Calculated properties

With LDA, we obtain for Rh2TiHfBa2P4 in C222, No. 21 a density of states N(E) averaged over approximately EF ± 0.4 eV of 0.456 states/eV per atom.
Calculations on Al6AgCuNi4 in C2/m, No. 12 with LDA yield a density of states N(E) averaged over approximately EF ± 0.4 eV of 0.285 states/eV per atom.
Calculations on InCdPd10 in C2/m, No. 12 with HSE06 (remark: doubtful) yield a density of states N(E) averaged over approximately EF ± 0.4 eV of 0.578 states/eV per atom.
With optPBE-vdW, we obtain for Zn2MgGe3As6 in C2, No. 5 a density of states N(E) averaged over approximately EF ± 0.4 eV of 0.157 states/eV per atom.
Calculations on Ti3W6AlTa2 in Imm2, No. 44 with PBEsol yield a density of states N(E) averaged over approximately EF ± 0.4 eV of 0.928 states/eV per atom, a G_VRH of 78.09 GPa, a VRH-averaged elastic modulus E of 208.2 GPa, a highest Γ-point phonon frequency of the simulation cell of 308.7 1/cm, an energy of mixing ΔE_mix (reference states: TaW2Ti and AlW2Ti, both in space group Imm2) of 27.50 meV/atom and a Poisson's ratio (Voigt–Reuss–Hill average) of 0.333.
Calculations on hcp Ir with r2SCAN yield a density of states N(E) averaged over approximately EF ± 0.4 eV of 1.189 states/eV per atom, a G_VRH of 152.4 GPa, a VRH-averaged elastic modulus E of 402.7 GPa, a second-order elastic constant C11 of 640.8 GPa, a second-order elastic constant C12 of 222.7 GPa and a second-order elastic constant C13 of 255.9 GPa. In the lab, Ir (Fm-3m) shows a Young's modulus of 524 GPa (bulk value). In the lab, Ir (fcc, Fm-3m) shows a shear modulus of 210 GPa (293 K).
Calculations on WZr2N3 in C2/m, No. 12 with PBEsol yield a density of states N(E) averaged over approximately EF ± 0.4 eV of 0.390 states/eV per atom and a highest Γ-point phonon frequency of the simulation cell of 607.4 1/cm.
With HISS, we obtain for Zr3P4 in I-43d a density of states N(E) averaged over approximately EF ± 0.4 eV of 0.106 states/eV per atom.
With HSE12s, we obtain for NiSc3 in Immm, No. 71 a density of states N(E) averaged over approximately EF ± 0.4 eV of 0.781 states/eV per atom.
Calculations on MnGa4 in Im-3m with r2SCAN yield a density of states N(E) averaged over approximately EF ± 0.4 eV of 0.244 states/eV per atom and a highest spin magnetic moment among all atomic sites of 1.977 μ_B. Experiment gives MnGa4 (Im-3m) an ordered moment of 0.8 μB (cubic PtHg4 type, for Mn, 1.5 K, neutron powder diffraction).
With SOGGA, we obtain for AlGa7N5As3 in P3m1, No. 156 (-4.5% (0001) biaxial strain, out-of-plane dimension fixed) a density of states N(E) averaged over approximately EF ± 0.4 eV of 0.119 states/eV per atom, a strain energy of 58.62 meV/atom and a mean in-plane stress (negative in compression) of -15.38 GPa.
With PBEsol, we obtain for TaSn2 in I4/mcm a density of states N(E) averaged over approximately EF ± 0.4 eV of 0.561 states/eV per atom.
Calculations on CrPdFe4 in F-43m with r2SCAN yield a density of states N(E) averaged over approximately EF ± 0.4 eV of 0.866 states/eV per atom, a spin polarisation near the Fermi level of -4.58 %, a highest Γ-point phonon frequency of the simulation cell of 402.5 1/cm and a highest spin magnetic moment among all atomic sites of 3.458 μ_B.
Calculations on Co4LuSrGe4 in Cmmm, No. 65 with PBEsol yield a density of states N(E) averaged over approximately EF ± 0.4 eV of 0.656 states/eV per atom, a G_VRH of 70.43 GPa, a VRH-averaged elastic modulus E of 177.2 GPa, a highest Γ-point phonon frequency of the simulation cell of 303.9 1/cm, an energy of mixing ΔE_mix (reference states: LuCo2Ge2 and SrCo2Ge2, both in space group I4/mmm) of 27.14 meV/atom and a Poisson's ratio (Voigt–Reuss–Hill average) of 0.258.
With PBEsol, we obtain for Sc4Pb3Ge in Cm a density of states N(E) averaged over approximately EF ± 0.4 eV of 0.614 states/eV per atom, a highest Γ-point phonon frequency of the simulation cell of 228.8 1/cm and an energy of mixing ΔE_mix (reference states: ScPb and ScGe, both in space group Cmcm) of 56.45 meV/atom.
With HSE06, we obtain for Nb3C2As in P63/mmc, No. 194 a density of states N(E) averaged over approximately EF ± 0.4 eV of 0.422 states/eV per atom.